Simulation summary

| crystal | symmetry | theory | remark | result | lab value |
|---|---|---|---|---|---|
| CdI2-type SiS2 | - | r²SCAN+D3(BJ) | without LO-TO splitting | highest Γ-point phonon frequency 579 cm^-1 | SiS2 (bulk chain structure of edge-sharing tetrahedra, Ibam): highest zone-centre phonon 630 cm⁻¹ (Raman) |
| Ag2Al2SSe3 | C2 | DFT (LDA) | - | average electron effective mass 0.14 m_0 | - |
| In4Ga3Sb2As5 | R3m | DFT (LDA) | - | calculated VBM–CBM gap 0.00 eV | - |
| SbTeCl | C2/m | HSE03 | - | calculated VBM–CBM gap 0.60 eV | - |
| Y2Cu2GeSn | P-6m2 | PBEsol+SOC | - | density of states N(E) averaged over approximately E_F ± 0.2 eV 0.349 states/eV per atom | - |
| strontium zinc nitride Sr3ZnN | Pm-3m | SevenNet-0 (machine-learned potential) | - | wavenumber of the lowest-lying optical phonon at the Brillouin zone centre (negative if imaginary) 54.54 cm^-1 | - |
| Ta-Rh-Ga compound TaRh2Ga | I4/mmm | PBEsol+SOC | - | density of states N(E) averaged over approximately E_F ± 0.2 eV 0.399 states/eV per atom; average v_F 3.199 10⁵ m/s | - |
| gold cadmium indium selenide AuCd2InSe4 | Cm | HISS | - | calculated E_g^dir 0.693 eV | - |